Simulation summary

* B2 nickel monoaluminide: r2SCAN+rVV10//rev-vdW-DF2 in VASP energy of formation -0.67 eV/atom; vs measured: formation enthalpy -28.3 kcal/mol (CsCl type, 298 K)
* aluminum tribromide (P21/c, monoclinic): r2SCAN+rVV10//rev-vdW-DF2 (remark: not checked against measurements) energy of formation (from solid Al and Br₂ gas) -1.45 eV/atom
* niobium tetrachloride (C2/m, monoclinic): RPBE//rev-vdW-DF2 (remark: not checked against measurements) energy of formation -1.21 eV/atom; vs measured: formation enthalpy -694.5 kJ/mol (298 K)
* β-platinum(IV) oxide: RPBE//rev-vdW-DF2 (remark: not checked against measurements) energy of formation -0.29 eV/atom; vs measured: PtO2 (phase not stated): formation enthalpy -133.3 kJ/mol
* RuTi (Pm-3m, cubic): PBEsol on r2SCAN geometries energy of formation -0.75 eV/atom; vs measured: formation enthalpy -0.7981 eV/atom (calorimetry)
* palladium triphosphide (Im-3, cubic): RPBE//rev-vdW-DF2 (remark: not checked against measurements; counts from a falsely ferromagnetic state of an element) energy of formation (from solid Pd and black phosphorus) -0.28 eV/atom
* beta-platinum diiodide: optB88-vdW//rev-vdW-DF2 (remark: not checked against measurements) energy of formation (from solid Pt and I₂ gas) -0.44 eV/atom
* diiridium phosphide (Fm-3m, cubic): RPBE//rev-vdW-DF2 (remark: not checked against measurements) energy of formation (from solid Ir and black phosphorus) -0.40 eV/atom
* V4P3 (Cmcm, orthorhombic): r2SCAN+rVV10//rev-vdW-DF2 (remark: not checked against measurements) energy of formation (from solid V and black phosphorus) -0.95 eV/atom
* orthorhombic platinum silicide (Pnma, orthorhombic): rev-vdW-DF2 in VASP energy of formation -0.65 eV/atom; vs measured: formation enthalpy -120 kJ/mol, or -0.62 eV/atom (298.15 K)
* rhombohedral boron subnitride B13N2: rev-vdW-DF2 (remark: not checked against measurements; has imaginary modes) energy of formation (from α-boron and N₂ gas) -0.23 eV/atom
* dizirconium silicide (I4/mcm, tetragonal): RPBE//rev-vdW-DF2 energy of formation -0.77 eV/atom; vs measured: formation enthalpy -209.2 kJ/mol
* NaCl-type rhodium monohydride: optB88-vdW//rev-vdW-DF2 (remark: not checked against measurements) energy of formation 0.12 eV/atom
* beta1-NiZn: rev-vdW-DF2 (remark: not checked against measurements) energy of formation -0.26 eV/atom
* ZrI2 (Pmn21): optB88-vdW//rev-vdW-DF2 (remark: not checked against measurements) energy of formation (from solid Zr and I₂ gas) -1.24 eV/atom
* aluminium iodide (P21/c, monoclinic): optB88-vdW//rev-vdW-DF2 (remark: not checked against measurements) energy of formation (from solid Al and I₂ gas) -1.04 eV/atom
* VZn3 (Pm-3m, cubic): rev-vdW-DF2 (remark: not checked against measurements) energy of formation -0.05 eV/atom
* titanium diphosphide (Pnma, orthorhombic): optB88-vdW//rev-vdW-DF2 (remark: not checked against measurements) energy of formation (from solid Ti and black phosphorus) -0.83 eV/atom
* Cr3Si-type Mo3Al: optB88-vdW//rev-vdW-DF2 energy of formation -0.23 eV/atom
* D019 trititanium aluminide: r2SCAN+rVV10//rev-vdW-DF2 energy of formation -0.31 eV/atom; vs measured: formation enthalpy -100 kJ/mol
* beta-hafnium(IV) fluoride: rev-vdW-DF2 (remark: not checked against measurements; has imaginary modes) energy of formation -3.85 eV/atom; vs measured: formation enthalpy -461.4 kcal/mol (monoclinic, 298 K)
* molybdenum tetraiodide (Cmc21, orthorhombic): RPBE//rev-vdW-DF2 (remark: not checked against measurements; open d shells are described poorly without a U) energy of formation (from solid Mo and I₂ gas) -0.12 eV/atom
* molybdenum disilicide (I4/mmm, tetragonal): RPBE on r2SCAN geometries energy of formation -0.46 eV/atom; vs measured: formation enthalpy -131.8 kJ/mol (tetragonal, 298 K)
* tungsten(II) chloride (Cmce, orthorhombic): r2SCAN+rVV10//rev-vdW-DF2 (remark: not checked against measurements) energy of formation -0.95 eV/atom; vs measured: formation enthalpy -256 kJ/mol